Computed values

| crystal | space group | system | measured | method | remark | result |
|---|---|---|---|---|---|---|
| Mg3TaS4 | #65 | - | - | DFT-r2SCAN | - | mass per unit volume 4.694 g/cm³; average nearest-neighbor distance ⟨dNN⟩ 2.554 Å; lattice constant a 7.460 Å; b lattice parameter 10.38 Å; lattice constant c 3.492 Å; mean bond length between the S site and its 6 nearest neighbours 2.568 Å |
| L10 NiFe | #123 | +0.75% uniaxial strain along [110] | - | CHGNet 0.3.0 (machine-learned potential) | without LO-TO splitting | highest-frequency Γ mode without LO–TO splitting 156 cm^-1 |
| Pt3SeS3Te2 | #156 | P3m1 order with 33% unlike pairs | - | vdW-DF-C09 | - | D(E) averaged from about 0.4 eV below to about 0.4 eV above EF 0.326 states/eV per atom |
| Ba2SrI6 | #189 | - | - | r2SCAN+D3(BJ) | - | atomic volume 40 Å³/atom |
| Fe-langasite Sr3Fe3Si2NbO14 | - | spins parallel | - | DFT-HSE06 | - | magnetic moment 0.7 μ_B/atom |
| Cd2SnCuSe4 | Imm2 | - | - | r2SCAN+rVV10 | - | atomic volume 24 Å³/atom |
| LaPdAs | #109 | - | - | DFT (LDA) | doubtful: it includes the strain energy of another functional's geometry | formation enthalpy -1.2 eV per atom |
| 1T-PdTe2 | - | - | - | DFT-HSE06 | - | D(E) averaged from about 0.2 eV below to about 0.2 eV above EF 0.370 states/eV per atom; Fermi-surface average of vF 6.708 10⁵ m/s |
| CoPd3 | #65 | - | - | DFT-HSE06 | - | bulk modulus 152 GPa |
| LiYTi2O6 | #146 | on the lattice of LiScTi2O6 | - | DFT-HSE06 | - | average nearest-neighbor distance ⟨dNN⟩ 1.908 Å; mean bond length between the Y site and its 6 nearest neighbours 2.266 Å |
| MnCo2Al | #221 | - | - | r2SCAN+rVV10 | doubtful: it includes the strain energy of another functional's geometry | ΔE vs. Fm-3m order 48.19 meV atom⁻¹ |
| Rh5Fe | P4/mmm | - | - | DFT-PBEsol | not the ground state; doubtful | E_MCA (positive: easy axis, negative: easy plane) -0.031 meV atom⁻¹; magnetocrystalline anisotropy energy density (positive for an easy axis) -0.377 MJ/m³ |
| SrTiF6 | #225 | - | - | DFT (LDA) | doubtful: it includes the strain energy of another functional's geometry | formation enthalpy -3.9 eV per atom |
| Ba2SnTe5 | Cm | - | Ba2SnTe5 (P21/c): volume = 36.63 Å³/atom (293 K, diffraction) | PET-MAD-S 1.6 (machine-learned potential) | - | atomic volume 39 Å³/atom |
| HfPd6Ag | #38 | - | - | DFT-r2SCAN | - | formation enthalpy -0.5 eV per atom |
| Al7N2P2Sb3 | #160 | - | - | DFT-r2SCAN | - | D(E) averaged from about 0.4 eV below to about 0.4 eV above EF 0.118 states/eV per atom |